formula; symmetry; case; expt.; functional; remark; result
hexagonal S4 V3; #176; P_S (4-fold site), 1 in 16; -; hybrid DFT (HSE06); -; ΔE_sub 1.39 eV
famatinite-type In3GaAs4; I-42m; -; -; vdW-DF; -; theoretical energy of the lowest unoccupied state relative to the highest occupied state 0.000 eV
famatinite (Cu3SbS4); -; In_Cu (site 2 of 2), 1 in 12; -; DFT (r2SCAN); -; density of electronic states g(E) within roughly 0.4 eV on either side of the Fermi level 0.339 states/eV per atom
L12 TaCo3; #221; -; -; optPBE-vdW; -; density of electronic states g(E) within roughly 0.4 eV on either side of the Fermi level 1.122 states/eV per atom
monoclinic Au2 Ca1 Ge1 S2 Se2; #5; Ga_Ge, 1 in 4; -; r2SCAN+D3(BJ); -; "theoretical maximum gap around the Fermi energy 0.899 eV; theoretical energy of the lowest unoccupied state relative to the highest occupied state 0.000 eV"
tetragonal Ni5 Pd1 Ti2; #139; -; -; EAM (force field); -; cell volume per atom 13.1 Å^3/atom
tetragonal Bi1 Sb2 Sc4; #122; -; -; r2SCAN+SOC; -; density of electronic states g(E) within roughly 0.4 eV on either side of the Fermi level 0.961 states/eV per atom
(010) orthorhombic Ba1 Mg2 S3 surface; #71; 5.2 Å film; -; HSEsol; -; theoretical energy band gap 3.83 eV
TaMoC2; P-3m1; neutral Mo vacancy, 36-atom cell; -; hybrid DFT (HSE06); -; density of electronic states g(E) within roughly 0.4 eV on either side of the Fermi level 0.451 states/eV per atom
tetragonal Al1 Cu1 Te2; #122; Sn_Te, 1 in 16; undoped Al1 Cu1 Te2 (I-42d): band gap = 2.06 eV; hybrid DFT (HSE06); -; "theoretical maximum gap around the Fermi energy 1.162 eV; theoretical energy of the lowest unoccupied state relative to the highest occupied state 0.000 eV"
SnSi4C; Imm2; neutral Sn vacancy, 30-atom cell; -; DFT (r2SCAN); -; density of electronic states g(E) within roughly 0.4 eV on either side of the Fermi level 0.183 states/eV per atom
tetragonal ordered Mg3In0.5Al0.5; #123; Sn_Mg (next to 4 In and 8 Mg), 1 in 24; -; DFT (r2SCAN); -; density of electronic states g(E) within roughly 0.4 eV on either side of the Fermi level 0.396 states/eV per atom
tetragonal Ag1 La1 O1; #129; Au_Ag, 1 in 8; -; hybrid DFT (HSE06); -; theoretical energy of the lowest unoccupied state relative to the highest occupied state 0.000 eV
cubic Cu1 Pt7; #225; Sb_Cu, 1 in 4; -; DFT (r2SCAN); doubtful; ΔE_sub -0.23 eV
(100) tetragonal Ir1 Sn4 surface; #125; 6.3 Å film; -; DFT-LDA; -; electron work function 4.36 eV
rhombohedral Cl1 H1 O1 Th1; #166; atomically thin sheet, 1 layer; -; r2SCAN+D3(BJ); -; "separation of the outermost nuclei along the surface normal 7.221 Å; lattice parameter a 3.916 Å"
Ca3Cu7Zn2; R-3m; -; -; DFT (r2SCAN); -; "density of electronic states g(E) within roughly 0.4 eV on either side of the Fermi level 0.448 states/eV per atom; modulus of rigidity (Hill average) 25.30 GPa; VRH Young's modulus 68.69 GPa; c11 104.8 GPa; c12 66.54 GPa; c13 62.11 GPa"
monoclinic Ag1 Sn1 Te3 Y1; #11; Va_Te^{0} (next to 2 Sn and 3 Y), 24-atom cell, from the pure elements; -; DFT (PBEsol); -; defect formation energy 2.84 eV
rhombohedral Ir1 O12 Sc6; #148; -; -; DFT (PBEsol); -; "theoretical maximum gap around the Fermi energy 2.546 eV; theoretical energy of the lowest unoccupied state relative to the highest occupied state 0.302 eV"
monoclinic Ag2 Au1 F6 Ga1; #12; -; -; CAM-B3LYP; -; "theoretical maximum gap around the Fermi energy 5.927 eV; theoretical energy of the lowest unoccupied state relative to the highest occupied state 5.927 eV"
monoclinic Hf1 Pt3 S2 Se6; #8; Se_S^{0} (next to 1 Hf and 2 Pt), 24-atom cell; -; HSE06+D3(BJ); -; "theoretical maximum gap around the Fermi energy 0.606 eV; theoretical energy of the lowest unoccupied state relative to the highest occupied state 0.606 eV"
CsPH; P1; neutral H vacancy (3-fold site), 36-atom cell, from the pure elements; -; vdW-DF-cx; doubtful: it includes the strain energy of another functional's geometry; defect formation energy 0.69 eV
rhombohedral Mg1 Te1; #166; atomically thin sheet, 2 layers; -; rMS-RPBEl; -; CBM depth below vacuum 2.80 eV
rhombohedral ordered Mg0.2Cd0.8Te; #160; -; -; hybrid DFT (HSE06); -; cell volume per atom 35.0 Å^3/atom
ZrNb3C2N2; P4/mmm; Ti substituting for Zr, 1 in 4; -; DFT (r2SCAN); -; density of electronic states g(E) within roughly 0.4 eV on either side of the Fermi level 0.384 states/eV per atom
tetragonal Bi1 Ga1 Sn6; #123; -; -; DFT-LDA; doubtful: it includes the strain energy of another functional's geometry; enthalpy of formation 0.07 eV/atom
SnO2; Fd-3m; (001) surface, 4.5 Å film; -; DFT (r2SCAN); -; E_surf 1.02 J/m2
orthorhombic Cd2 Ir4 Mg1 Si1; #38; -; -; r2SCAN-L; doubtful: it includes the strain energy of another functional's geometry; enthalpy of formation -0.13 eV/atom
cubic In1 Li1 Pd1 Zr1; #216; Zr_Li^{0}, 32-atom cell; -; mBEEF; -; "net spin magnetisation per cell 2.999 Bohr magnetons; largest atomic spin magnetic moment 1.098 Bohr magnetons"
Ta2Ti; P63/mmc; -; -; DFT (r2SCAN); -; "D_calc 12.71 g/cm^3; average nearest-neighbour interatomic distance 2.707 Å; lattice parameter a 4.780 Å; length of lattice vector c 5.414 Å; average bond length from Ti to its 11 closest atoms 2.921 Å; average bond length from Ta to its 11 closest atoms 2.964 Å"
(010) orthorhombic Na2 Pt1 Te2 surface; #36; 11.4 Å film; -; DFT (r2SCAN); -; CBM depth below vacuum 3.86 eV
BaPd2Al3; P6/mmm; Ni substituting for Pd, 1 in 12; -; r2SCAN+rVV10; -; ΔE_sub 1.04 eV